First-principles data

Crystal  Symmetry  Case  Functional  Remark  Computed band gap [eV]  measured
ScSn2TaO6  Amm2  -  HSE06  -  3.23  -
Mg2AuAl3  R-3m  -  HSE06  -  0.00  -
Hf2PdAl3  R-3m  on the lattice of Hf2NiAl3  PBEsol  -  0.00  -
OI2  I41/amd  -  r2SCAN+D3(BJ)-ATM+SOC  -  0.00  -
Sc2PbTiO6  R3  ε_biax = +2.4% in the (0001) plane  r²SCAN  -  2.69  -
ordered Mg0.4Zn0.6Se0.8Te0.2  R3m  -  HLE17  -  1.33  -
CaIr2SiGe  I4mm  -  HSE12s  -  0.00  -
ordered In0.6Al0.4P  I-4m2  +2% biaxial (001) strain at constant perpendicular cell length  PBEsol  -  1.09  In0.6Al0.4P (alloy, P63mc): band gap 2.23 eV (nanostructure, 300 K, photoluminescence)
CdSiP2  I-42d  ε_biax = +1% in the (100) plane  mTASK  -  2.43  unstrained CdSiP2 (chalcopyrite, I-42d): band gap 2.21 eV
Gd3GaO  Pm-3m  uniaxially strained by -3.6% along [001]  r²SCAN  not the ground state  0.00  -
VNO  I41md  -  MS0  -  0.54  -
PbCuAgGeS3Se  P1  -  TASK  -  1.78  -
Ru2NiAl2  I4mm  -  HISS  -  0.00  -
ordered TiTaSi0.25Ge0.75  Amm2  keeping the Zr4Ta4SiGe3 lattice  HSE06  -  0.00  -
Ca2Co3Au  R-3m  +1% biaxial strain in the (10-10) plane  LDA  -  0.00  -
InGaZnO4  R3m  -  BLYP+SOC  -  1.37  InGaZnO4 (R-3m): band gap 3.5 eV (single crystal)
Pd2Au2Al  I4/mmm  -  r2SCAN+SOC  -  0.00  -
Au3SnSb2  I4/mmm  -  HSE06  -  0.00  -
stannite-type Cu2ZnSiTe4  -  -  GW (G0W0 from HSE06)  -  1.11  band gap 1.47 eV (stannite, 300 K, direct)
ordered In0.2Al0.8P  Cm  -  MS-B86bl  -  1.85  -
Ba3Sc4O9  R-3  -  GW (G0W0 from r2SCAN)  -  5.06  -
Sr2AuNi2  Immm  -  PBEsol+DMFT  -  0.00  -
epsilon-Ti2N  -  uniaxially strained by -0.75% along [110]  WC  -  0.00  -
ordered AcLuTe1.5S1.5  Cm  -  PBEsol  -  0.16  -
NbCuAl  P4/nmm  -  HSE06  -  0.00  -
InGa6As4Sb3  Cm  -  B1WC  -  0.34  -
ScAl2Si2  P-3m1  -  sX-LDA  -  0.00  -
Sr2Ca2P2S  I4/mmm  -  DD-RSH-CAM  -  1.73  -
Y3Co2Ga  P4/mmm  -2.25% biaxial strain in the (001) plane, other dimensions held  r²SCAN  -  0.00  -
CoGa2Se4  I-42m  +1.5% biaxial (001) strain at constant perpendicular cell length  TASK  -  1.28  -
KTlS  P3m1  -  DD-RSH-CAM  -  2.79  -
ScPtAs  F-43m  -  r²SCAN  -  0.00  -